{"compound": "SnCO2Cl", "space_group": "C2/m", "method": "SevenNet-0 (machine-learned potential)", "volume per atom [Å³/atom]": 19.5}
{"compound": "1T-TiTe2", "space_group": "P-3m1", "method": "PBEsol+DMFT", "long-time d-shell moment in the paramagnet (maximum over sites) [μB]": 0.115, "largest instantaneous d-shell moment m_inst [μB]": 1.539, "effective mass enhancement": 1.161}
{"compound": "Ag2InAlSeS3", "space_group": "P1", "method": "PET-OMat-S (machine-learned potential)", "volume per atom [Å³/atom]": 24.2}
{"compound": "tetragonal ScZr2NbO8", "space_group": "I-4", "method": "mBEEF", "remark": "doubtful: it includes the strain energy of another functional's geometry", "ΔEf [eV per atom]": -3.52}
{"compound": "tetragonal MgZrRuRh", "space_group": "P4mm", "method": "HSE06", "remark": "doubtful: it includes the strain energy of another functional's geometry", "ΔEf [eV per atom]": -0.75}
{"compound": "monoclinic Ba2SrCaC4O12", "space_group": "Pm", "method": "RS-DDH", "computed direct band gap [eV]": 8.569}
{"compound": "rhombohedral RbCrSe2", "space_group": "R3m", "method": "HSE06", "lattice parameter a [Å]": 3.851, "c-axis length [Å]": 23.25, "crystal density [g/cm3]": 4.928, "mean nearest-neighbour distance [Å]": 2.781, "average nearest-neighbor distance around Se (CN = 3) [Å]": 2.589}
{"compound": "AgZn2GaO4", "space_group": "I-42m", "method": "PBEsol+SOC", "electronic DOS in a window of about ±0.2 eV centered on the Fermi energy [states/eV per atom]": 0.203}
{"compound": "tetragonal Cd3IrAu2", "space_group": "P4/mmm", "system": "lattice fixed to that of Mg3IrAu2", "method": "r²SCAN", "mean nearest-neighbour distance [Å]": 2.768, "first-shell ⟨d⟩ at the Cd site [Å]": 2.915}
{"compound": "cubic HfIr3", "space_group": "Pm-3m", "expt.": "volume 15.13 Å³/atom (diffraction)", "method": "r²SCAN", "volume per atom [Å³/atom]": 15.3}
{"compound": "cubic LiScRhSb", "space_group": "F-43m", "method": "PBEsol", "CBM effective mass [m₀]": 0.51}
{"compound": "tetragonal LaZn3Al", "space_group": "I4mm", "method": "r²SCAN", "lattice parameter a [Å]": 4.344, "c-axis length [Å]": 10.45, "crystal density [g/cm3]": 6.094, "mean nearest-neighbour distance [Å]": 2.690}
{"compound": "tetragonal ZnCdO2", "space_group": "P4/mmm", "method": "vdW-DF2", "volume per atom [Å³/atom]": 12.9}
{"compound": "ScNiGe", "space_group": "P63mc", "method": "r²SCAN", "c-axis resistivity–mean free path product [10⁻¹⁶ Ω m²]": 8.109}
{"compound": "KIO3", "space_group": "R3c", "expt.": "KIO3 (P1): volume 17.78 Å³/atom (diffraction)", "method": "PET-OMAD-S (machine-learned potential)", "volume per atom [Å³/atom]": 16.9}
{"compound": "cubic NbRhCu4", "space_group": "F-43m", "system": "pressure: 3 GPa", "method": "HSE06", "volume per atom [Å³/atom]": 12.6}